{"compound": "Cd4S3Te", "space_group": "P3m1", "method": "Stillinger-Weber (force field)", "bulk modulus [GPa]": 56}
{"compound": "rhombohedral AlIn4P5", "space_group": "R3m", "method": "GFN1-xTB (tight binding)", "bulk modulus [GPa]": 68}
{"compound": "rock-salt AgCl", "measured": "bulk modulus = 44.2 GPa (single crystal, 298 K, from single-crystal elastic constants)", "method": "PBE+D3", "bulk modulus [GPa]": 50}
{"compound": "rhombohedral KCsF2", "space_group": "R-3m", "system": "at 2 GPa", "method": "DFT (PBEsol)", "bulk modulus [GPa]": 38}
{"compound": "alpha-quartz SiO2", "space_group": "P3221", "measured": "bulk modulus = 38 GPa (quartz, 300 K)", "method": "non-SCC DFTB (tight binding)", "bulk modulus [GPa]": 24}
{"compound": "cubic Ge2C", "space_group": "Fd-3m", "method": "GFN1-xTB (tight binding)", "bulk modulus [GPa]": 74}
{"compound": "trigonal AlGa3P3Sb", "space_group": "P3m1", "method": "DFT (PBEsol)", "bulk modulus [GPa]": 71}
{"compound": "hexagonal W2NbC3", "space_group": "P-6m2", "system": "P3m1 order with 33% unlike pairs", "method": "PET-OMat-S (machine-learned potential)", "bulk modulus [GPa]": 257}
{"compound": "rock-salt TiC", "measured": "bulk modulus = 242 GPa (cubic, polycrystal, 293 K)", "method": "DFT (PBE)", "bulk modulus [GPa]": 250}
{"compound": "rhombohedral SnTe", "space_group": "R-3m", "system": "on the lattice of GeTe", "measured": "unstrained SnTe (NaCl type, Fm-3m): bulk modulus = 42 GPa (mean cation polyhedral modulus, equals crystal's by symmetry)", "method": "DFT-LDA", "bulk modulus [GPa]": 91}
{"compound": "rhombohedral Zr2Hf2C3N", "space_group": "R-3m", "method": "PET-OMat-S (machine-learned potential)", "bulk modulus [GPa]": 230}
{"compound": "rhombohedral MoWN2", "space_group": "R3", "method": "DFT (PBEsol)", "bulk modulus [GPa]": 397}
{"compound": "rutile VO2", "space_group": "P42/mnm", "measured": "VO2 (monoclinic M1, P21/c): bulk modulus = 194 GPa (single crystal, 300 K, single-crystal XRD equation of state)", "method": "r2SCAN meta-GGA", "bulk modulus [GPa]": 244}
{"compound": "cubic BiAgCs2Br6", "space_group": "Fm-3m", "measured": "bulk modulus = 27.3 GPa", "method": "optB88-vdW", "bulk modulus [GPa]": 25}
{"compound": "hcp Ir", "measured": "Ir (Fm-3m): bulk modulus = 371 GPa (polycrystal, 298 K)", "method": "GFN1-xTB (tight binding)", "bulk modulus [GPa]": 210}
{"compound": "tetragonal In2CdS4", "space_group": "I-4", "measured": "In2CdS4 (Fd-3m): bulk modulus = 78 GPa (powder, high-pressure X-ray diffraction)", "method": "MACE-MPA-0 (machine-learned potential)", "bulk modulus [GPa]": 31}